DFT results

Within DFT-r2SCAN, Ra₆Hf₅TiO₁₈ (space group C2/m, no. 12) is found to have a cell volume per atom of 14.7 Å3/atom.
Within DFT-r2SCAN, SrLu₃AlSiO₉ (space group P2₁/c, no. 14) is found to have a cell volume per atom of 13.3 Å3/atom.
Ta6O7 (space group Fm-3m) was studied in DFT-r2SCAN, where its cell volume per atom equals 12.0 Å3/atom.
GaSbI₆ (space group R3̄, no. 148) was studied in HSE06+D3, where its cell volume per atom equals 39.7 Å3/atom.
AgScSe₂ (space group P3̄m1, no. 164) was studied in DFT-r2SCAN, where its cell volume per atom equals 21.8 Å3/atom.
Within DFT-r2SCAN, RuOsIr4Zn2Ga4Ge4 (space group Pnn2) is found to have a cell volume per atom of 15.0 Å3/atom.
Ga₃Mo₄Se₁₀S (space group P321, no. 150) (nonmagnetic calculation) was studied in r2SCAN+rVV10, where its cell volume per atom equals 22.4 Å3/atom.
LiB6C (space group Amm2) was studied in DFT-HSE06, where its cell volume per atom equals 7.5 Å3/atom.
SrTaS3 (space group Pnma) was studied in DFT-r2SCAN, where its cell volume per atom equals 21.2 Å3/atom.
Within r2SCAN+rVV10, trechmannite (AgAsS₂) is found to have a cell volume per atom of 21.2 Å3/atom. Measurements on it find a volume of 21.44 Å³/atom (diffraction).
Within r2SCAN+U, AlV₃O₆F₂ (space group C2/m, no. 12) is found to have a cell volume per atom of 10.5 Å3/atom.
Within DFT-r2SCAN, Fe₃Zn (space group Fm3̄m, no. 225) is found to have a cell volume per atom of 12.2 Å3/atom.